When Na<sub>2</sub>NbH<sub>6</sub> (P-62m, #189) is calculated with r²SCAN, the E<sub>f</sub> is -0.23 eV atom⁻¹.
We ran r²SCAN on GdV2O4 (I41/amd) and found that its net magnetization is 0.00 μB per atom.
When TlBa<sub>2</sub>Cr<sub>2</sub>F<sub>11</sub> (I4/mmm, #139) is calculated with r2SCAN+U, the volume is 16.7 Å³ per atom.
When CsBaI3 (Pnma) is calculated with r²SCAN, the volume is 50.8 Å³ per atom.
We ran r2SCAN+U on GeMoO2 (P2/c) and found that its largest atomic magnetic moment is 1.68 μB, its volume magnetization μ<sub>0M</sub> is 0.00 T, its abs(P(E<sub>F</sub>)) is 0.00 % and its energy by which FM order is favored over the best competing order is -146 meV per magnetic atom.
We ran r²SCAN on Na<sub>4</sub>MgSi<sub>2</sub>Se<sub>6</sub> (C2, #5) and found that its volume is 23.6 Å³ per atom.
We ran r²SCAN on LaFe<sub>12</sub>B<sub>6</sub> (R-3m, #166) and found that its E<sub>f</sub> is -0.16 eV atom⁻¹.
We ran r²SCAN on Ti<sub>10</sub>Al<sub>3</sub>Sb<sub>3</sub> (P-62m, #189) and found that its E<sub>f</sub> is -0.47 eV atom⁻¹.
When RbNa(OH)<sub>2</sub> (I4/mcm, #140) is calculated with r2SCAN+rVV10, the density is 3.09 g/cm3, the E<sub>compound</sub> − E<sub>competing</sub> phases is 17 meV/atom and the cohesive energy (E<sub>coh</sub>) is 3.50 eV atom⁻¹.
When the (101) face of KAg<sub>9</sub>Al<sub>2</sub> (I4<sub>1</sub>/amd, #141) is calculated with r²SCAN, the surface energy σ is 0.78 J/m^2.
When In<sub>2</sub>AlAsSe<sub>2</sub>S (Cm, #8) is calculated with r2SCAN+rVV10, the net magnetization is 0.00 μB per atom.
When LiCdSb (P6<sub>3</sub>mc, #186) is calculated with r²SCAN, the bulk modulus is 36 GPa.
We ran r2SCAN+U on Bi2WO6 (Cmce) and found that its volume is 13.5 Å³ per atom. Experiment gives Bi2WO6 (Pca21) a volume of 13.55 Å³/atom (diffraction).
We ran HSE06 on Na<sub>2</sub>BaSiS<sub>4</sub> (I-42m, #121) and found that its computed E<sub>g</sub> (direct) is 3.97 eV.
We ran r²SCAN on the (101) face of LaAu<sub>3</sub>In<sub>4</sub> (P4/mmm, #123) and found that its surface energy σ is 0.86 J/m^2.
We ran r2SCAN+rVV10 on the (010) face of CsNdCdTe<sub>3</sub> (Cmcm, #63) (remark: 4f levels left out) and found that its E<sub>vac</sub> − E<sub>VBM</sub> is 3.10 eV.
When ScMn<sub>6</sub>Si<sub>6</sub> (P6/mmm, #191) is calculated with r²SCAN, the E<sub>f</sub> is -0.43 eV atom⁻¹.
We ran rev-vdW-DF2 on GeSi<sub>2</sub>As<sub>3</sub> (C2/m, #12) and found that its volume is 23.2 Å³ per atom.
We ran r²SCAN on Cu<sub>3</sub>SiO<sub>4</sub> (Cmme, #67) and found that its largest atomic magnetic moment is 0.61 μB, its volume magnetization μ<sub>0M</sub> is 0.00 T and its energy by which FM order is favored over the best competing order is -28 meV per magnetic atom.
We ran the RPA on formation and cohesion (on r2SCAN's orbitals) on BiSb<sub>3</sub>S<sub>6</sub> (P2<sub>1</sub>/m, #11) and found that its RPA atomization energy per atom is 3.03 eV atom⁻¹ and its E<sub>f</sub> (RPA) is -0.319 eV atom⁻¹.
We ran AFQMC on cohesion (with the RPA's size correction) on MgInGaSe4 (I-4) and found that its AFQMC cohesive energy is 3.44 eV atom⁻¹ and its relative correlation contribution to the cohesive energy is 39.3 %.
When L12 FeNi<sub>3</sub> is calculated with r2SCAN+DMFT at 600 K with a fixed double counting, paramagnetic, the band gap of the paramagnetic state from DMFT is 0.0 eV, the maximum DMFT instantaneous local moment √⟨m_z²⟩ is 2.75 μB and the largest long-lived local moment along one axis in paramagnetic DMFT is 2.51 μB.
We ran an optimally tuned hybrid with spin-orbit coupling on CsY<sub>2</sub>CuSe<sub>4</sub> (Cmcm, #63) and found that its computed E<sub>gap</sub> is 2.37 eV.
We ran r²SCAN on the (111) face of Co<sub>2</sub>Sn (Cmcm, #63) (remark: perhaps lowered by a distortion) and found that its surface energy σ is 0.61 J/m^2.
When Ba2ZnSe3 (Pnma) is calculated with G0W0 from r2SCAN (with r2SCAN's spin-orbit coupling added), the smallest direct bandgap in single-shot GW (G₀W₀) with spin–orbit effects is 3.10 eV and the computed direct QP gap minus fundamental QP gap (G_0W_0, SOC included) is 0.00 eV.
We ran r2SCAN+rVV10 on α-GeTe (R3m) and found that its computed E<sub>g</sub> (direct) is 0.72 eV.
We ran r²SCAN on KGeH<sub>2</sub> (P1, #1) and found that its first-stage gravimetric H<sub>2</sub> release capacity is 0.89 %.
We ran diffusion Monte Carlo on cohesion (with LDA's fixed nodes) on AlN (F-43m, #216) and found that its atomisation energy per atom calculated with diffusion QMC is 5.78 eV atom⁻¹. Measurements on AlN (P63mc) find a cohesive energy of 5.76 eV per atom (heats of formation).
We ran r²SCAN on Bi2O2Te (I4/mmm) and found that its E<sub>f</sub> is -0.95 eV atom⁻¹.
When Mn2Rh (Cmcm) is calculated with r²SCAN, the bulk modulus is 134 GPa.
We ran the RPA on the bulk modulus (on r2SCAN's orbitals) on Ti<sub>3</sub>WN<sub>4</sub> (Pm-3m, #221) and found that its bulk modulus K calculated within the RPA is 315 GPa.
We ran a learned potential, at 300 K with vibrations, on a structure that the potential relaxed and DFT didn't on zinc-blende ZnSe and found that its MLIP atomic volume at 300 K with phonon contributions is 22.70 Å³ per atom. When ZnSe (F-43m) is measured, the volume is 22.55 Å³/atom (diffraction).